First-principles data

RuNbO4 (I41md) was studied in PBEsol+DMFT, where its largest lasting moment of a d shell in the paramagnet equals 0.711 μB and its largest instantaneous moment of a d shell equals 1.455 μB.
A (001)-oriented slab of Ta4Au (slab thickness ca. 11 Å, Miller indices {110} in the underlying cubic lattice, V substitution at the outermost Ta positions) was studied in PBEsol+DMFT, where its computed band gap equals 0.0 eV.
Within AM05, Cd3Zn2S3Te2 (Cm) (remark: doubtful: it includes the strain energy of another functional's geometry) is found to have a formation energy of -0.5 eV per atom.
CrRu2 (P63/mmc) was studied in PET-OMat-S (machine-learned potential), where its bulk modulus equals 271 GPa.
WO2Cl2 (Cc) was studied in rVV10 (remark: doubtful), where its hole mass (harmonic mean over directions) equals 2.127 m_e.
Within PBEsol, a (110) film of Sr5MgIn4 (about 9 Å thick) is found to have a computed band gap of 0.0 eV.
As measured, CdSe (hexagonal, P63mc) has a formation enthalpy of -136 kJ/mol. CdSe (P42/mnm) was studied in PET-MAD-S 1.6 (machine-learned potential), where its formation energy equals -0.7 eV per atom.
a V4AgTe8(001) slab (F-43m) (16.3 Å thick) was studied in LDA (remark: doubtful: it includes the strain energy of another functional's geometry), where its surface energy equals 0.5 J/m².
Tungsten at the vanadium position in VNi2Ga (Fm-3m) (1 of 8 replaced) was studied in HSE06, where its density of states within about 0.4 eV of the Fermi level equals 0.438 states/eV per atom.
A neutral missing barium atom in BaAl2Sn2 (I4/mmm) (calculated in a cell of 25 atoms) was studied in PBEsol (remark: doubtful: the result may have an error that comes from the set-up or the analysis), where its mean outward shift of the defect site's first shell of neighbours equals -0.012 Å.
PdPt3Cu4 (Im-3m) was studied in PBEsol, where its highest zone-centre vibration of the computed cell equals 244.0 cm⁻¹ and its energy of mixing from PdCu and PtCu in the Pm-3m structure equals -8.184 meV/atom.
Within PET-OMat-S (machine-learned potential), a neutral gallium antisite on the phosphorus site (site 4 of 7) in Ga5Al2P7 (Cm) (42-atom supercell, referenced to the pure elements) is found to have a formation energy of 2.8 eV.
Gold at the copper position in PdCuF6 (R-3) (1 of 4 replaced) was studied in BEEF-vdW (remark: doubtful: it includes the strain energy of another functional's geometry), where its substitution energy equals 2.5 eV.
Within PBEsol, the (101) surface of PtGaSi (P4/nmm) (10.1 Å film) (remark: doubtful) is found to have a density of states within about 0.2 eV of the Fermi level of 0.465 states/eV per atom.
BaIrPtO6 (P312) was studied in PBEsol (remark: doubtful), where its shear modulus (Hill average) equals 31.81 GPa, its Young's modulus (Hill average) equals 85.67 GPa, its elastic constant C11 equals 188.9 GPa, its elastic constant C12 equals 119.0 GPa, its elastic constant C13 equals 58.71 GPa and its elastic constant C33 equals 89.13 GPa.
Iron at the palladium position in Pd2AgZn (Fm-3m) (1 of 16 replaced) was studied in r2SCAN, where its lattice constant a equals 6.218 Å, its mean distance from the doped site to its 8 nearest neighbours equals 2.709 Å and its change in volume per atom equals -0.035 %.
Rhodium at the platinum position (site 3 of 3) in TiPt3SSe7 (Cm) (1 of 6 replaced) was studied in r2SCAN+D3(BJ), where its lattice constant a equals 22.59 Å, its lattice constant b equals 3.659 Å, its lattice constant c equals 6.262 Å, its mean distance from the doped site to its 6 nearest neighbours equals 2.487 Å and its change in volume per atom equals -3.175 %.
Within HSE06, Zn4Si3GeO12 (P-1) is found to have a computed band gap of 5.2 eV.
A (100)-oriented slab of BaRh2GeP (thickness ~8 Å, Ir replacing the outermost Rh atoms) was studied in r2SCAN, where its work function equals 4.0 eV.
InAl5P5Sb (Cm) was studied in HSE06, where its computed widest gap near the Fermi level equals 1.424 eV and its computed gap between filled and empty levels equals 1.424 eV.
Within PET-MAD-S 1.6 (machine-learned potential), a PdGa3Sn(010) slab (P21/m) (5.8 Å thick) is found to have a surface energy of 0.7 J/m².
NaAuCo2O4 (C2/m) was studied in r2SCAN (remark: doubtful), where its mean electron effective mass equals 0.71 electron masses.
Neutral carbon at an interstitial site in Ru2Co3NiAl6 (Pmmm) (24-atom supercell, referenced to the pure elements) was studied in MACE-MPA-0 (machine-learned potential), where its formation energy equals 2.4 eV.
Within SevenNet-0 (machine-learned potential), nitrogen at the boron position in Hf4BC3 (Pm-3m) (1 of 4 replaced) is found to have a substitution energy of -3.8 eV.
Within HSE06+D3(BJ), a free-standing 2D crystal of ZrBrCl (R3m) (1L) (remark: doubtful) is found to have an electron affinity of 2.9 eV.
a BaPdSbO6(11-20) slab (P312) (5.3 Å thick) was studied in HSE06, where its density of states within about 0.2 eV of the Fermi level equals 0.236 states/eV per atom.
As measured, VS2 (P-3m1) has a = 3.231, c = 5.709 Å (powder, 5 K, synchrotron X-ray diffraction). 1T-VS2 was studied in r2SCAN+D3(BJ), where its lattice constant a equals 3.248 Å and its lattice constant c equals 5.701 Å.
Within r2SCAN, a BaRh2Sb(10-10) slab (R-3m) (5.2 Å thick) is found to have a work function of 2.6 eV.
Sr5Si4 (C2/m) was studied in MACE-MPA-0 (machine-learned potential), where its lowest optical phonon at the zone centre (negative if imaginary) equals 58.44 cm⁻¹.
a BaV2CoO8(10-10) slab (P-3) (13.4 Å thick) was studied in r2SCAN+rVV10 (remark: doubtful), where its electron affinity equals 6.7 eV.
Within PBEsol, Ca8Mg4Pd11AuAs16 (I-4m2) is found to have a density of states within about 0.4 eV of the Fermi level of 0.356 states/eV per atom.
an Y4Zn3Sn(10-10) slab (R-3m) (7.3 Å thick) was studied in HSEsol, where its density of states within about 0.2 eV of the Fermi level equals 0.660 states/eV per atom.